Simulation summary

Within HSE06, Li2PbZn3Cl12 (P-31m, No. 162) is found to have a calculated band gap of 2.8 eV.
In the lab, YbTe (Fm-3m) shows a band gap of 1.7 eV (lower end of a quoted experimental range). YbTe (Fm-3m, No. 225) (NM calculation) was studied in r²SCAN+rVV10, where its calculated band gap equals 0.0 eV.
Within r²SCAN, SrCeTa2O8 (C2, No. 5) is found to have a calculated band gap of 1.8 eV.
LiTiON (Pmmn, No. 59) was studied in HSE06, where its calculated band gap equals 2.2 eV.